According to GGA-PBEsol, tetragonal Pb2ZrTiO6 (P4/mmm) has a V/N of 13.1 Å³/atom.
At the PBE+D3(BJ) level, tetragonal NaAuB2Te4 (I422) (remark: doubtful: it includes the strain energy of another functional's geometry) shows an E_f of 0.15 eV per atom.
According to GGA-PBE, orthorhombic SmTiCo11 (Imm2) has a V/N of 12.6 Å³/atom.
According to LDA, wurtzite InAs (P63mc) has a V/N of 27.5 Å³/atom. In the lab, InAs (F-43m) shows a volume of 27.79 Å³/atom (diffraction).